Simulation summary

1. trimanganese silicide (Pm-3m): phonons alone in PBEsol, with the spins held in order, at 300 K phonon-limited resistivity at 300 K 47.82 μΩ cm, phonon-limited mean free path of electrons at 300 K 2.3 nm [measured: Mn3Si (Fm-3m): resistivity = 160 μΩ cm (293 K)]
2. DyPd2Sn (Fm-3m): DFT (r2SCAN) volume 19.1 Å³/atom [measured: volume = 18.97 Å³/atom (diffraction)]
3. KMn2FeO6 (P-31m), (0001) surface: r2SCAN+U ionization potential 3.72 eV
4. ScSiSe3 (R-3), temperature: 300, bands: hse06, carriers: electrons, doping: 19: r2SCAN's bands fitted to HSE06's (with spin-orbit coupling) band gap of the bands used, in HSE06 with spin-orbit coupling 2.02 eV
5. Be7SiN6 (C222): DFT (r2SCAN) volume 7.1 Å³/atom
6. Zn3GaO4 (I-42m): DFT (r2SCAN) product of λ and the phonons' mean square energy in r2SCAN, with any correction for spin-orbit coupling 541 meV², logarithmic mean energy of the phonons that couple in r2SCAN, with any correction for spin-orbit coupling 32.4 meV
7. MnFeAl2 (Pmmm): DFT (r2SCAN) mean ε2 of the transitions between bands from 800 to 2500 nm 27.9, mean absorption of a small sphere in water from 700 to 1350 nm 5.8 μm² per μm³, mean absorption of a small sphere in water from 400 to 700 nm 12.4 μm² per μm³
8. lithium tetrafluoroborate (011) surface (Cmcm): r2SCAN+rVV10 surface energy 0.32 J/m2
9. GeBrCl (R3m): r2SCAN, of the electrons alone, at long wavelengths birefringence 0.501, refractive index 2.179
10. SrHf3S6 (C2/m): r2SCAN+rVV10 spin polarisation of the current, negative for the minority spin 0.00 %, root-mean-square Fermi velocity 5.88 10⁵ m/s, lowest plasma frequency of any direction 1.07 eV, resistivity times mean free path 23.0 10⁻¹⁶ Ω m², resistivity times mean free path, along the best axis 15.4 10⁻¹⁶ Ω m², resistivity times mean free path, along the worst axis 244.6 10⁻¹⁶ Ω m²
11. Hf4ZrAl3C7 (P63/mmc): DFT (r2SCAN) computed band gap 0.00 eV
12. BeCl2 (P-4m2): hybrid DFT (HSE06) computed band gap 6.64 eV